Computed values

| compound | symmetry | system | functional | remark | result | expt. |
|---|---|---|---|---|---|---|
| Sr2TlInBr6 | #146 | - | r²SCAN | - | mh* (harmonic average over directions) 8.126 m_0 | - |
| RbMgSbCl6 | P312 | - | HSE06 | - | theoretical direct gap Eg,dir 4.424 eV | - |
| ordered In0.5Al0.5Se | #160 | - | LDA | - | formation energy from the elements -0.62 eV atom⁻¹ | - |
| Sc2RhNi | #123 | - | HSE06 | without LO-TO splitting | ω_max(Γ) 319 cm⁻¹ | - |
| Ag2SiSn | P4/mmm | - | SCAN+rVV10 | - | formation energy from the elements 0.34 eV atom⁻¹ | - |
| zinc-blende AlAs | #216 | +1.5% uniaxial strain parallel to [110] | PBEsol | - | average volume per atom 23.0 Å³/atom | unstrained AlAs (F-43m): volume = 22.67 Å³/atom (diffraction) |
| SnCSi6 | #111 | - | r²SCAN | - | K0 99 GPa | - |
| NbFe2Ni | #123 | under 2.5 GPa | r²SCAN | - | min. optical phonon freq. at Γ (imag. as negative) 177.2 cm⁻¹ | - |
| InB3N4 | Cm | - | GW (G0W0@r2SCAN) | - | theoretical direct gap Eg,dir 1.717 eV | - |
| ordered Hf0.2Zr0.8 | #71 | ε_biax = +1% in the (010) plane | PET-MAD-S 1.6 (machine-learned potential) | - | min. optical phonon freq. at Γ (imag. as negative) 72.47 cm⁻¹ | - |
| CdGaSbTe | #160 | at the lattice parameters of HgGaSbTe | r2SCAN+D3(BJ)-ATM | - | theoretical bandgap energy 0.31 eV | - |
| SrGa2P2 | #166 | - | PET-OMat-S (machine-learned potential) | - | average volume per atom 22.9 Å³/atom | - |
| KYRuH6 | #216 | - | MACE-MPA-0 (machine-learned potential) | - | K0 61 GPa | - |
| MgYAuGa | F-43m | - | PBEsol | - | near-Fermi-level density of states (DOS, window half-width ≈ 0.2 eV) 0.309 states/eV per atom; mean magnitude of the group velocity on the Fermi surface 8.847 10⁵ m/s; G_VRH 29.20 GPa; polycrystalline Young's modulus (Hill) 78.22 GPa; C11 105.0 GPa; C12 69.14 GPa | - |
| chalcopyrite AgAlS2 | - | - | PET-OMAD-S (machine-learned potential) | - | largest normal-mode wavenumber at the simulation cell's Brillouin-zone center 432.3 cm⁻¹ | - |
| rock-salt ScN | - | +4.5% uniaxial strain parallel to [111] | HSE06 | - | average volume per atom 11.7 Å³/atom | unstrained ScN (Fm-3m): volume = 10.94 Å³/atom (diffraction) |
| YCo2P2 | #69 | - | PBEsol | - | average volume per atom 13.4 Å³/atom | - |
| WGeSi | Cmmm | - | HISS+SOC | - | average volume per atom 14.0 Å³/atom | - |
| B3PSb2 | P3m1 | - | HSE06 | without LO-TO splitting | ω_max(Γ) 770 cm⁻¹ | - |
| Ti3C2As | #194 | - | PET-OMat-S (machine-learned potential) | - | min. optical phonon freq. at Γ (imag. as negative) 91.04 cm⁻¹ | - |
| PtIn2 | #225 | ε_biax = -2.4% in the (111) plane | r²SCAN | without LO-TO splitting | ω_max(Γ) 148 cm⁻¹ | - |
| MgS | F-43m | - | HSE06 | - | a 5.663 Å; ρ_calc 2.062 g/cm^3; mean NN distance 2.452 Å; mean separation ⟨d⟩ between magnesium and its 4 closest neighbors 2.452 Å | a = 5.62 Å (zincblende); MgS (NaCl type, Fm-3m): density = 2.66 g/cm³ |
| LaLuV2O8 | #119 | ε_biax = +1% in the (001) plane | r²SCAN | - | average volume per atom 14.2 Å³/atom | - |
| 1T-SiTe2 | - | - | rVV10 | - | mean magnitude of the group velocity on the Fermi surface 5.035 10⁵ m/s | - |